DFT (r2SCAN) gives Sc$_2$CoAuC in P4/mmm a ρλ figure of merit along the worst transport axis of 19.7 ×10⁻¹⁶ Ω m². DFT (r2SCAN) gives SrMg11 in I41/amd a cell volume per atom of 25 Å³ per atom. DFT (r2SCAN) predicts that Pd5AgGe2 in Immm has an electric field gradient (EFG) V$_{zz}$ at silver nuclei of 3.22 ×10²¹ V/m², an EFG asymmetry (Ag) of 0.21, an electric field gradient (EFG) V$_{zz}$ at germanium nuclei of 12.4 ×10²¹ V/m², an EFG asymmetry (Ge) of 0.37, a Ge NQCC (absolute value) of 58.7 MHz and a highest Ge NQR frequency of 9.67 MHz. r2SCAN+rVV10 predicts that Ag$_2$PuBr$_8$ in C2/m has a net spin moment of 0.0 μ_B/atom. DFT (r2SCAN) predicts that TiV$_5$Mo$_6$ in Immm has an elastic constant C$_{44}$ of 28.3 GPa, an elastic constant C$_{55}$ of 93.8 GPa and an elastic constant C$_{66}$ of 27.1 GPa. DFT (r2SCAN) predicts that HfNbNi6 in P-6m2 has a number of 5d electrons per hafnium atom in filled states of 3.3, a mean energy of the filled hafnium 5d states measured from the Fermi level of -3.37 eV, a number of 4d electrons per niobium atom in filled states of 4.4, a mean energy of the filled niobium 4d states measured from the Fermi level of -3.40 eV, a number of 3d electrons per nickel atom in filled states of 8.8 and a mean energy of the filled nickel 3d states measured from the Fermi level of -2.35 eV. DFT (r2SCAN) gives DyNi2Ge2 in I4/mmm (remark: metallic, and in good metals electrons carry most of the heat) a Pugh ratio (K/G) of 2.40, a longitudinal wave velocity of 4.79 km/s, a S-wave velocity V$_S$ of 2.48 km/s, an average elastic wave velocity v$_m$ of 2.77 km/s, a θ$_D$ of 329 K and a minimum lattice thermal conductivity of 0.86 W/(m·K). DFT (r2SCAN) predicts that EuFe$_2$As$_2$ (europium iron arsenide) in I4/mmm has a volume dependence of the magnetic moment, ∂ln m/∂ln V of 0.32 and a bulk modulus of elasticity of 59.7 GPa. As measured, it has a bulk modulus of 39.3 GPa (tetragonal, powder, 300 K, high-pressure XRD). r2SCAN+rVV10 predicts that C$_9$H$_{12}$ClCuN$_5$O$_6$ in P$\bar{1}$ has a mean Bader effective charge Q$_B$ of Cu of 1.24 e, a mean Bader effective charge Q$_B$ of C of 0.32 e, a mean Bader effective charge Q$_B$ of O of -0.91 e, a mean Bader effective charge Q$_B$ of N of -0.49 e, a mean Bader effective charge Q$_B$ of H of 0.33 e and a mean Bader effective charge Q$_B$ of Cl of -0.24 e. r2SCAN+U+rVV10 gives NaMo$_6$Cl$_{13}$ in P$\bar{1}$ a bulk modulus B$_0$ of 18 GPa. DFT (r2SCAN) predicts that Y3Zr3TaN8 in R-3m has a minimum tantalum–nitrogen bond distance d$_{min}$ of 2.13 Å, a minimum zirconium–nitrogen bond distance d$_{min}$ of 2.27 Å and a minimum yttrium–nitrogen bond distance d$_{min}$ of 2.39 Å. r2SCAN+rVV10 gives BaAuBi in P6$_3$/mmc a real dielectric function ε$_1$(633 nm) of 8.2 and a dielectric loss factor ε″ at 633 nm wavelength of 28. DFT (r2SCAN) predicts that Y5PdZn4 in P4/mmm has a reflectivity at 450 nm of 45 %, a reflectivity at 550 nm of 46 %, a reflectivity at 633 nm of 49 % and a reflectivity at 650 nm of 50 %. DFT (r2SCAN) predicts that Mg$_2$Ni$_3$Al in R$\bar{3}$m has an interband ε$_2$ at 3 eV of 9.4 and an interband ε$_2$ at 5 eV of 5.8. DFT (r2SCAN) gives Nb2Si in I4/mcm a plasma frequency ω$_p$ of 3.23 eV, an rms Fermi velocity ⟨v_F²⟩^(1/2) of 3.32 ×10⁵ m/s, a ρ·λ of 17.5 ×10⁻¹⁶ Ω m², a ħω_p,min of 2.87 eV, a highest plasma frequency ω$_p$ in any direction of 3.85 eV and a ρλ along the most favorable axis of 13.6 ×10⁻¹⁶ Ω m². r2SCAN+rVV10 predicts that TlY$_2$CuSe$_4$ in Cmcm has a Bader volume averaged over Tl sites of 28.6 Å^3, a Bader volume averaged over Y sites of 15.2 Å^3, a Bader volume averaged over Cu sites of 14.3 Å^3 and a Bader volume averaged over Se sites of 32.3 Å^3. DFT (r2SCAN) gives Ba$_2$Au$_3$Zn$_4$Ga in P$\bar{4}$m2 a number of 5p electrons per barium atom in filled states of 6.0, a mean energy of the filled barium 5p states measured from the Fermi level of -13.75 eV, a number of 5d electrons per gold atom in filled states of 9.8, a mean energy of the filled gold 5d states measured from the Fermi level of -4.80 eV, a number of 3d electrons per zinc atom in filled states of 10 and a mean energy of the filled zinc 3d states measured from the Fermi level of -7.51 eV. r2SCAN+rVV10 gives C7H4Ag3O5P in P21/c an E$_f$ of -0.5 eV atom⁻¹. DFT (r2SCAN) gives Ni$_2$CuZn$_8$ in C2/m a DOS at the Fermi level of 0.31 per eV per atom. DFT (r2SCAN) gives KLiSO$_4$ (lithium potassium sulphate) in Pna2$_1$ a hole effective mass along [100] of 8.1 m_0, an effective mass of holes in the c direction of 12 m_0 and a hole effective mass along the b axis of 15 m_0. r2SCAN+U predicts that CaTiO(PO4) in C2/c has an electric field gradient (EFG) V$_{zz}$ at calcium nuclei of 5.28 ×10²¹ V/m², an EFG asymmetry (Ca) of 0.93, a Ca NQCC (absolute value) of 5.21 MHz, a highest Ca NQR frequency of 1.01 MHz, an electric field gradient (EFG) V$_{zz}$ at titanium nuclei of -6.93 ×10²¹ V/m² and an EFG asymmetry (Ti) of 0.07. DFT (r2SCAN) gives Ba2HfTaS6 in R-3m a mean Bader effective charge Q$_B$ of Ba of 1.58 e, a mean Bader effective charge Q$_B$ of Hf of 2.11 e, a mean Bader effective charge Q$_B$ of Ta of 2.04 e and a mean Bader effective charge Q$_B$ of S of -1.22 e. r2SCAN+rVV10 predicts that Rb2LaInBr6 in P21/c has an E$_f$ of -1.8 eV atom⁻¹. DFT (r2SCAN) predicts that LiMgPtGe in F-43m has a real dielectric function ε$_1$(633 nm) of -2.5 and a dielectric loss factor ε″ at 633 nm wavelength of 2.6. r2SCAN+U+rVV10 shifted to the HSE06 gap gives Tl2VHCl6 in P21/c a theoretical onset energy in excess of the band gap E$_g$ of 0.07 eV, a threshold energy for direct absorption of 10 per micrometer of 3.24 eV, a coefficient of direct absorption for 589 nm light of 0.00 per μm and a theoretical maximum power conversion efficiency of a 0.5 μm thick solar cell from direct absorption of 9.7 %. r2SCAN+rVV10 gives Hg$_3$Tl$_2$S$_2$ in Cmmm a number of 5d electrons per mercury atom in filled states of 9.9, a Hg 5d-band center vs. VBM (occupied states) of -6.89 eV, a number of 6s electrons per thallium atom in filled states of 1.8, a Tl 6s-band center vs. VBM (occupied states) of -4.79 eV, a number of 6p electrons per thallium atom in filled states of 1.3 and a number of 3p electrons per sulfur atom in filled states of 4.7. DFT (r2SCAN) predicts that Li$_3$CmBi$_2$ in P$\bar{3}$m1 has an E$_{form}$ (SOC) of -0.740 eV atom⁻¹ and a density of states at the Fermi level with spin-orbit coupling of 0.07 per eV per atom. DFT (r2SCAN) predicts that Ta$_5$Nb$_6$Au in Immm has a ρλ figure of merit along the worst transport axis of 11.3 ×10⁻¹⁶ Ω m². r2SCAN+U+rVV10 gives KTl$_2$CrCl$_6$ in P2$_1$/c a cell volume per atom of 27 Å³ per atom. DFT (r2SCAN) gives Na$_3$Rh$_3$TiS$_8$ in R$\bar{3}$m a mean Bader effective charge Q$_B$ of Na of 0.86 e, a mean Bader effective charge Q$_B$ of Rh of 0.65 e, a mean Bader effective charge Q$_B$ of Ti of 1.91 e and a mean Bader effective charge Q$_B$ of S of -0.81 e. r2SCAN+rVV10 predicts that C$_{10}$H$_{14}$CoN$_8$O$_2$ in P$\bar{1}$ has a mean Bader effective charge Q$_B$ of Co of 1.47 e, a mean Bader effective charge Q$_B$ of C of 1.13 e, a mean Bader effective charge Q$_B$ of O of -1.25 e, a mean Bader effective charge Q$_B$ of N of -1.41 e and a mean Bader effective charge Q$_B$ of H of 0.07 e. r2SCAN+rVV10 gives RbTlGeOSe$_2$ in C2/m an average electron effective mass of 0.92 m_0.